Calculated properties

| crystal | space group | system | method | calculated band gap [eV] | expt. |
|---|---|---|---|---|---|
| RbAu3PI | #156 | - | GW (G0W0@PBE) | 0.39 | - |
| MoTe2 | - | 2D slab, 2L, parallel orientation, Te eclipsing Te | LDA | 1.10 | - |
| WMoSe4 | #187 | - | LDA | 0.73 | Mo0.5W0.5Se2 (monolayer, P63/mmc): optical gap = 1.65 eV (monolayer, 12 K, photoluminescence) |
| Ga2TeSe | - | 2D slab | HSE06 | 2.06 | - |